At the revPBE level, 1T-hafnium(IV) telluride (remark: it relaxed far from the starting structure) shows a volume per atom of 46.7 Å3/atom.

In experiments on B4C (R-3m), the cohesive energy is 3020 kJ/mol. According to diffusion Monte Carlo, B4C (space group Cm) (on the r2SCAN structure) has a cohesive energy of 6.48 eV/atom.

When LaNbO4 (C2/c) is measured, the static permittivity is 19.3 (ceramic, at microwave frequency). According to PBE, fergusonite LaNbO4 (space group C2/c) has a static relative permittivity of 17.9.

When Li4GeS4 (Pnma) is measured, the band gap is 4.13 eV (orthorhombic). At the B3LYP level, Li4GeS4 (lithium orthothiogermanate) (space group Pnma) (geometry optimized with r2SCAN) shows a calculated band-gap energy of 3.97 eV.

Experimentally, Pb4V2O4(Se2O5)(SeO3)4 (Fdd2) has a = 12.215, b = 25.029 Å (single crystal, 296 K, single-crystal X-ray diffraction, on the paper's own axes). At the vdW-DF3-opt2 level, Pb4V2O4(Se2O5)(SeO3)4 (space group Fdd2) shows an a of 12.304 Å, a b-axis lattice constant of 24.753 Å and a lattice constant c of 12.948 Å.

At the r2SCAN+D3 level, K3Cr2P3S12 (space group P2_1/c) shows an a of 9.696 Å, a b-axis lattice constant of 11.966 Å, a lattice constant c of 19.281 Å and a β of 113.64 deg.

In the lab, Mg3Sb2 (P-3m1) shows a volume of 26.18 Å³/atom (diffraction). At the HSE06+D3 level, α-trimagnesium diantimonide shows a volume per atom of 24.5 Å3/atom.

At the r²SCAN level, zircon-type lutetium vanadate (space group I4_1/amd) shows an ω_max(Γ) with LO-TO splitting of 975 cm⁻¹.

At the RPBE level, antifluorite sodium monosulfide shows a calculated band-gap energy of 2.51 eV.

As measured, AgBr (Fm-3m) has a shear modulus of 8.7 GPa (isotropic-solid value), a Young's modulus of 24.7 GPa, a Poisson's ratio of 0.399, a C11 of 56.3 GPa (rock-salt, single crystal, 300 K) and a C12 of 33 GPa (single crystal, 293 K, ultrasonic). According to vdW-DF-cx, rock-salt AgBr (space group Fm-3m) has a shear modulus (isotropic average) of 10.0 GPa, an E (polycrystalline average) of 28.2 GPa, an orientation-averaged Poisson's ratio of 0.405, an elastic stiffness coefficient c11 of 77.7 GPa, an elastic stiffness coefficient c12 of 35.7 GPa and an elastic stiffness coefficient c13 of 35.7 GPa.

When MnSiO3 (P21/c) is measured, the bulk modulus is 102 GPa (clinopyroxene P21/c). According to LDA, MnSiO3 (space group P21/c) has a bulk modulus B of 88 GPa.

According to HSE06+D3, BaTi5O11 (space group P21/c) has an a of 7.460 Å, a b-axis lattice constant of 13.921 Å, a lattice constant c of 9.828 Å and a β of 130.21 deg.

According to revTPSS, β-yttrium(III) fluoride has a calculated smallest direct gap of 8.09 eV.

At the r2SCAN, corrected for spin-orbit coupling level, Bi2Mo3O12 (dibismuth trimolybdenum dodecaoxide) (space group P2_1/c) shows a formation energy of -1.85 eV/atom.

In experiments on HoPO4 (I41/amd), the bulk modulus is 152 GPa (zircon, single crystal, 300 K, high-pressure single-crystal XRD). According to AM05, xenotime holmium(III) phosphate has a bulk modulus B of 147 GPa.

According to revPBE, C14 ScMn2 (space group P63/mmc) has a formation energy of -0.13 eV/atom.